Simulation summary

* C14 Fe<sub>2</sub>Sc: r2SCAN magnetization M 1.14 μB per atom [measured: net moment 0.967 μB/atom (at 4.2 K, by magnetometry)]
* CaBa<sub>3</sub>Si<sub>8</sub> (space group R32): r2SCAN magnetization M 0.00 μB per atom
* Sc4Ag3Ga (space group P4/mmm): PBEsol bulk modulus B<sub>0</sub> 91 GPa
* In<sub>3</sub>Pd<sub>2</sub> (space group P-3m1), (01-12) face: r2SCAN+rVV10 vacuum work function 4.60 eV
* ScInN2 (space group Pmc21): HSE06 lattice thermal conductivity along the a axis at room temperature from the Boltzmann transport equation with HSE06 59.29 W m⁻¹ K⁻¹, κ<sub>lat</sub> along the b axis at room temperature from the phonon Boltzmann equation in HSE06 39.36 W m⁻¹ K⁻¹, lattice thermal conductivity along the c axis at room temperature (BTE, HSE06) 44.70 W m⁻¹ K⁻¹, κ-weighted median phonon MFP (HSE06, BTE, 300 K) 185.7 nm, Tr(κ<sub>L</sub>)/3 of the isotope-pure crystal at room temperature from the phonon Boltzmann equation with HSE06 47.98 W m⁻¹ K⁻¹, τ<sub>4ph</sub>⁻¹/τ<sub>tot</sub>⁻¹ for heat-carrying phonons at room temperature (HSE06, Boltzmann equation) 3.6 %
* N-niobium(V) oxide (space group C2/m): r2SCANh formation energy per atom -2.90 eV per atom [measured: Nb2O5 (phase not stated): formation enthalpy -1905 kJ/mol (298 K)]
* Al<sub>2</sub>PbS<sub>4</sub> (space group Cccm), (011) face: r2SCAN+rVV10 surface energy σ 0.33 J/m2
* Sb<sub>4</sub>SeS<sub>2</sub> (space group R-3m): Meep, on r2SCAN+D4 wire grid polarizer contrast ratio at 248 nm 22.2 dB, wire-grid polarizer transmittance at 248 nm 51 %
* Hg<sub>7</sub>MgO<sub>8</sub> (space group P3m1), (21-30) face: r2SCAN (remark: perhaps lowered by a distortion) surface energy σ 0.42 J/m2
* MnCd<sub>2</sub>Te<sub>3</sub> (space group P3m1): r2SCAN+rVV10 bulk modulus B<sub>0</sub> 42 GPa
* Ca<sub>4</sub>PBr<sub>5</sub> (space group C2/m): r2SCAN bulk modulus B<sub>0</sub> 23 GPa
* MnBiCsCl<sub>6</sub> (space group P312): HSE06 calculated energy band gap 4.72 eV
* ThCs<sub>2</sub>Te<sub>3</sub> (space group C2/m): HSE06 lattice thermal conductivity along the most conductive direction at room temperature from the Boltzmann transport equation with HSE06 0.48 W m⁻¹ K⁻¹
* NbTi<sub>8</sub> (space group I4/mmm): r2SCAN+rVV10 density ρ 5.08 g/cc, energy above the convex hull of competing phases 96 meV per atom, atomization energy per atom 5.03 eV per atom, Fermi-level density of states 1.49 per eV per atom
* RaSr3Zr4O12 (space group P4/mmm): r2SCANh cell volume per atom 14.4 Å3/atom
* AlCdAsSe (space group R3m), carriers: electrons: PBEsol, with HSE06's band energies best-axis electron mobility from a full-matrix-element calculation 1400 cm²/(V s), ab-plane electron mobility μ<sub>e</sub> for tetragonal, trigonal or hexagonal symmetry 1200 cm²/(V s), electron mobility along [001] (tetragonal) or [0001] (trigonal or hexagonal) 1400 cm²/(V s), μ(m*<sub>DOS</sub>/m<sub>0</sub>)^(3/2) for electrons 58 cm²/(V s), electron momentum scattering time 98 fs, thermopower magnitude at an electron density of 10¹⁸ cm⁻³ from the same model 200 μV K⁻¹